CuAu-ordered AlGaAs2 [P-4m2], +3% biaxial strain in the (110) plane, other dimensions held
functional: r2SCAN meta-GGA
E(ε) − E(0): 20.31 meV atom⁻¹
avg. in-plane stress (+ = tension): 4.453 GPa

Ag4ClI3 [Pm-3m]
functional: DFT (PBE)
theoretical minimum vertical band gap: 2.077 eV

BaO6PbZr2 [Amm2], at 12 GPa
functional: HSE06@PBE
theoretical energy band gap: 5.28 eV

Al6P5As [C222]
functional: PET-OMat-S (machine-learned potential)
Debye temperature from elastic constants: 506.2 K

Mo2S3Se [P3m1]
functional: DFT-LDA
theoretical energy band gap: 0.65 eV
experiment: Mo2S3Se (alloy, P63/mmc): optical gap = 1.79 eV (1 layer, photoluminescence)

K2TiO3 [Immm]
functional: MACE-MPA-0 (machine-learned potential)
ΔHf: -2.15 eV atom⁻¹
experiment: K2TiO3 (Cmcm): formation enthalpy = -1610 kJ/mol

AsGa3N2 [P3m1]
functional: r2SCAN meta-GGA
volume: 14.8 Å^3/atom

C3GeSi3Sn [Pm], at 7.5 GPa
functional: DFT-LDA
volume: 13.0 Å^3/atom